Computed values

When Al8SnO14 (space group Pmc21) is calculated with r²SCAN, the ΔH_f is -2.96 eV/atom.

When a neutral N vacancy in Ni3InN (space group Pm-3m) is calculated with r²SCAN, the change in net spin moment caused by a single vacancy is 0.00 μ_B.

When InBF4 (space group Pnma) is calculated with r²SCAN, the shear modulus is 5 GPa and the Young's modulus is 13 GPa.

When tin(IV) sulfide (space group I4/mcm, #140) is calculated with r2SCAN+rVV10, the bulk elastic modulus is 61 GPa. Measurements on SnS2 (berndtite, P-3m1) find a bulk modulus of 29 GPa (single crystal, isothermal, linear P-V fit to 5 GPa, static compression).

When Pt1 Te31 Zr32 (space group Cm, #8) (spin polarization neglected) is calculated with r²SCAN, the cell volume per atom is 24.6 Å3/atom.

We ran RPBE on Sb3 Sc4 Te1 (space group Cmmm, #65) and found that its E_ads(O) from RPBE is -0.03 eV, its DFT-RPBE CO adsorption energy is -0.62 eV and its RPBE adsorption energy difference ΔE_O − ΔE_CO is 0.58 eV.

When Sr2CeMnO6 (space group P21/c) (start: r²SCAN) is calculated with spin-polarised G0W0@r2SCAN, the r²SCAN-based G₀W₀ offset of the lowest unoccupied d level above the conduction band edge is 0.00 eV.

We ran r²SCAN on Fe2 Mn13(11-2) (space group P-1, #2) and found that its surface energy σ is 1.82 J m⁻².

We ran G0W0@r2SCAN on Ca1 Li1 N1 (space group Pnma, #62) and found that its theoretical minimum direct band gap (G0W0+SOC) is 2.62 eV and its theoretical G0W0+SOC direct–fundamental gap difference is 0.00 eV.

When AgZn2GaS4 (space group I-4) is calculated with r²SCAN, the magnetic moment is 0.00 μB/atom.

When barium triselenide (space group P-421m, #113) is calculated with r²SCAN, the cell volume per atom is 29.0 Å3/atom. Measurements on it find a volume of 28.15 Å³/atom (diffraction).

When Cu9Al27BiAs17Se18 (space group Pmm2) is calculated with r2SCANh, the theoretical energy gap including spin-orbit interaction is 1.88 eV, the D_calc is 4.33 g/cc and the energy above the convex hull of competing phases is 28 meV/atom.

We ran r2SCAN+rVV10 on B1 Ge3 Ta5(11-20) (space group P63/mcm, #193) and found that its E_vac − E_F is 4.53 eV.

When Ca2 Cu2 Mg1 (space group P4/mbm, #127) is calculated with r2SCAN+rVV10, the mean surface energy of the equilibrium morphology is 0.879 J m⁻², the largest {hkl} Wulff area fraction is 38 %, the particle flatness (Wulff model) is 1, the elongation of the equilibrium crystal shape is 1, the Wulff shape sphericity Ψ is 0.96 and the E_form (5 nm NP) is 0.089 eV/atom.

We ran r2SCAN+rVV10 on the (110) surface of HgCd3Se4 (space group P-43m) and found that its depth of the conduction band minimum below the vacuum level in semilocal DFT is 5.23 eV and its semilocal ionisation potential IP = E_vac − E_V is 5.84 eV.

When N1 Ta6 Zr6 (space group Fd-3m, #227) (spin polarization neglected) is calculated with r²SCAN, the cell volume per atom is 19.3 Å3/atom.